First-principles data

According to MACE-MPA-0 (machine-learned potential), Au2CdZn3AlGaS8 [P1] (remark: without LO-TO splitting) has a maximum zone-center phonon frequency (no LO-TO splitting) of 420 1/cm. At the DFT (PBEsol) level, LaCoSi [I41md] (keeping the LaPdSi lattice) (remark: without LO-TO splitting) shows a maximum zone-center phonon frequency (no LO-TO splitting) of 256 1/cm. At the SevenNet-l3i5 (machine-learned potential) level, Ca2Zn2OSe2F2 [I4/mmm] (remark: without LO-TO splitting) shows a maximum zone-center phonon frequency (no LO-TO splitting) of 433 1/cm. At the DFT (PBEsol) level, rutile vanadium(IV) oxide ((110) in-plane biaxial strain of +1.5%, no out-of-plane cell relaxation) (remark: without LO-TO splitting) shows a maximum zone-center phonon frequency (no LO-TO splitting) of 663 1/cm. As measured, unstrained VO2 (low-temperature phase, P21/c) has a highest zone-centre phonon of 710 cm⁻¹ (infrared-active, E perpendicular to a_m, infrared spectroscopy). According to DFT (r2SCAN), HgZn2Se3 [Imm2] (remark: without LO-TO splitting) has a maximum zone-center phonon frequency (no LO-TO splitting) of 219 1/cm. At the hybrid DFT (HSE06) level, B2AsN [P-4m2] (remark: without LO-TO splitting) shows a maximum zone-center phonon frequency (no LO-TO splitting) of 889 1/cm. According to hybrid DFT (HSE06), Pd5Ge [C2/m] (remark: without LO-TO splitting) has a maximum zone-center phonon frequency (no LO-TO splitting) of 248 1/cm. According to DFT (r2SCAN), Cs2CdCl2Br2 [I4/mmm] (remark: without LO-TO splitting) has a maximum zone-center phonon frequency (no LO-TO splitting) of 208 1/cm. According to DFT (r2SCAN), MgCu2SiS4 [I-42m] (remark: without LO-TO splitting) has a maximum zone-center phonon frequency (no LO-TO splitting) of 503 1/cm. At the DFT (r2SCAN) level, Fe2Sb2O7 [C2/m] (on the lattice of Fe2As2O7) (remark: doubtful: it relaxed to a cell whose proportions differ from the given one's by over 8%; without LO-TO splitting) shows a maximum zone-center phonon frequency (no LO-TO splitting) of 932 1/cm. At the PET-OMat-S (machine-learned potential) level, Nb5Hf [C2/m] (-1.5% [100] uniaxial strain, lateral dimensions fixed) (remark: without LO-TO splitting) shows a maximum zone-center phonon frequency (no LO-TO splitting) of 192 1/cm. According to hybrid DFT (HSE06), Al4TiGeO10 [Amm2] (remark: without LO-TO splitting) has a maximum zone-center phonon frequency (no LO-TO splitting) of 912 1/cm. According to DFT (PBEsol), BaAuGa2Si [I4mm] (remark: without LO-TO splitting) has a maximum zone-center phonon frequency (no LO-TO splitting) of 275 1/cm. According to DFT (PBEsol), nickel metasilicate (NiSiO3) [R-3] (keeping the NiGeO3 lattice) (remark: without LO-TO splitting) has a maximum zone-center phonon frequency (no LO-TO splitting) of 670 1/cm. According to DFT (r2SCAN), IrAlF6 [R-3] (remark: without LO-TO splitting) has a maximum zone-center phonon frequency (no LO-TO splitting) of 668 1/cm. According to DFT (r2SCAN), L21 ZrRu2Sn ((001) biaxial strain, ε = +1%) (remark: without LO-TO splitting) has a maximum zone-center phonon frequency (no LO-TO splitting) of 215 1/cm. According to MACE-MPA-0 (machine-learned potential), rock-salt scandium monoselenide (remark: without LO-TO splitting) has a maximum zone-center phonon frequency (no LO-TO splitting) of 193 1/cm. At the DFT (PBEsol) level, CuSc2ZrO [P4/mmm] (remark: without LO-TO splitting) shows a maximum zone-center phonon frequency (no LO-TO splitting) of 567 1/cm. At the DFT (r2SCAN) level, LiHBrI [Pm] (remark: without LO-TO splitting) shows a maximum zone-center phonon frequency (no LO-TO splitting) of 2190 1/cm. At the r²SCAN+D3(BJ) level, Hf2SnS2Se4 [P3m1] ((0001) biaxial strain, ε = -1.5%) (remark: without LO-TO splitting) shows a maximum zone-center phonon frequency (no LO-TO splitting) of 341 1/cm. At the DFT (r2SCAN) level, RhAsSe [P213] ((111) biaxial strain, ε = -0.75%) (remark: without LO-TO splitting) shows a maximum zone-center phonon frequency (no LO-TO splitting) of 279 1/cm. At the N12 level, Cu2TlGaSe4 [I-42m] (remark: without LO-TO splitting) shows a maximum zone-center phonon frequency (no LO-TO splitting) of 248 1/cm. At the DFT (r2SCAN) level, NaTl4Br3I2 [C2/m] (remark: without LO-TO splitting) shows a maximum zone-center phonon frequency (no LO-TO splitting) of 174 1/cm. At the PET-MAD-S 1.6 (machine-learned potential) level, MgPbZnSnTe4 [P2/m] (remark: without LO-TO splitting) shows a maximum zone-center phonon frequency (no LO-TO splitting) of 189 1/cm. According to DFT (PBEsol), ordered Mg0.2Cd0.8Se0.4Te0.6 [R3m] (at a pressure of 4 GPa) (remark: without LO-TO splitting) has a maximum zone-center phonon frequency (no LO-TO splitting) of 302 1/cm. According to DFT-LDA, TiGaAl [P-6m2] (remark: without LO-TO splitting) has a maximum zone-center phonon frequency (no LO-TO splitting) of 361 1/cm. At the DFT (r2SCAN) level, h-magnesium monoxide [P63/mmc] (at a pressure of 2 GPa) (remark: without LO-TO splitting) shows a maximum zone-center phonon frequency (no LO-TO splitting) of 572 1/cm. In experiments on MgO (rocksalt, Fm-3m) at ambient pressure, the highest zone-centre phonon is 396 cm⁻¹ (single crystal, 300 K, infrared spectroscopic ellipsometry). At the DFT (PBEsol) level, cubic boron nitride ([110]–[001] shear strain: +3%) (remark: without LO-TO splitting) shows a maximum zone-center phonon frequency (no LO-TO splitting) of 1087 1/cm. Measurements on unstrained BN (zinc blende, F-43m) find a highest zone-centre phonon of 1055 cm⁻¹ (UV Raman). At the DFT (r2SCAN) level, RbI2 [I4/mmm] (remark: without LO-TO splitting) shows a maximum zone-center phonon frequency (no LO-TO splitting) of 158 1/cm. According to DFT-LDA, Sn6SiC [P3m1] (remark: without LO-TO splitting) has a maximum zone-center phonon frequency (no LO-TO splitting) of 545 1/cm. At the PET-OMat-S (machine-learned potential) level, SrCaMgSe3 [C2/c] (remark: without LO-TO splitting) shows a maximum zone-center phonon frequency (no LO-TO splitting) of 239 1/cm. According to PET-OMat-S (machine-learned potential), L21 Co2MnGa ((111) biaxial strain, ε = +1%) (remark: without LO-TO splitting) has a maximum zone-center phonon frequency (no LO-TO splitting) of 261 1/cm. When Co2MnGa (Fm-3m) is measured, the highest zone-centre phonon is 260 cm⁻¹ (film, room-temperature infrared reflectance and transmittance).